How well do first-principles methods describe C8H12Cu2O8P2 (P21/c)?

Volume: calculated: r2SCAN+rVV10 9.17 Å³/atom | expt.: 9.40 Å³/atom (90 K, diffraction)